α-quartz SiO2 (space group P3221), +1% biaxial strain in the (0001) plane
functional: Vashishta (force field)
volume: 12.8 Å³/atom
experimental value: unstrained SiO2 (P3221): volume = 12.56 Å³/atom (diffraction)

trigonal InGaSb2 (space group P3m1), +1% [11-20] uniaxial strain
functional: PBEsol
volume: 31.7 Å³/atom

orthorhombic Ti8CN3 (space group C222)
functional: PET-MAD-S 1.6 (machine-learned potential)
volume: 12.8 Å³/atom

hexagonal Co6TiSiGe5 (space group P6mm)
functional: PET-OMat-S (machine-learned potential)
volume: 12.8 Å³/atom